Calculated properties

[GGA-PBEsol] manganous sulfide [I-4m2]: largest spin moment on one atom = 3.642 μB; vs measured: MnS (α, Fm-3m): ordered moment 5 μB (for Mn, low temperature, neutron diffraction)
[rSCAN] CdMnTe2 [Pm]: largest spin moment on one atom = 4.274 μB
[PBE+U] Rb2Ni4Zn2O7 [P42/mnm]: largest spin moment on one atom = 1.760 μB
[GGA-PBE] Sc3Ni5B2 [P4/mbm]: largest spin moment on one atom = 0.000 μB
[GGA-PBE] vanadium(II) oxide [R-3m]: largest spin moment on one atom = 2.146 μB
[PBE+U] FeV2P2O10 [P2_1/c]: largest spin moment on one atom = 3.740 μB
[PBE+U] CsRb2Ni2F9 [P6_3/mmc]: largest spin moment on one atom = 2.290 μB
[SCAN] β-MnO2 [P42/mnm]: largest spin moment on one atom = 2.600 μB; vs measured: ordered moment 2.34 μB (rutile, for Mn, neutron scattering)
[GGA-PBEsol] Mn5O8 [C2/m]: largest spin moment on one atom = 3.426 μB; vs measured: ordered moment 3.8 μB (for Mn, 9 K, neutron powder diffraction)
[PBE+U] FeNiO2 [C2/m], +1% uniaxial strain along [010]: largest spin moment on one atom = 3.535 μB
[LAK] NaCuVO4 [Cmcm]: largest spin moment on one atom = 0.727 μB
[LDA] bismuth manganese trioxide [R3] (remark: not the ground state): largest spin moment on one atom = 4.033 μB; vs measured: BiMnO3 (monoclinic perovskite, C2): ordered moment 3.2 μB (for Mn, 20 K, neutron powder diffraction)
[PBE+U] Li3Mn2NiO6 [C2/m]: largest spin moment on one atom = 3.580 μB
[LDA] MnZnTe2 [Cm], +0.75% biaxial strain in the (010) plane: largest spin moment on one atom = 4.587 μB
[r²SCAN] La2YCr3O9 [P63cm]: largest spin moment on one atom = 2.890 μB
[r²SCAN] Sr3PtCrO6 [C2/c]: largest spin moment on one atom = 3.630 μB